Computed values

Li₂CdSiSe₂STe (Cm) ((001) in-plane biaxial strain of +1.6%) was studied in r2SCAN, where its volume per atom equals 25 Å³/atom.
Experiment gives TiIr3 (Pm-3m) at ambient pressure a volume of 14.21 Å³/atom (diffraction). Within CHGNet 0.3.0 (machine-learned potential), Cu3Au-type TiIr₃ (at p = 20 GPa) is found to have a volume per atom of 14 Å³/atom.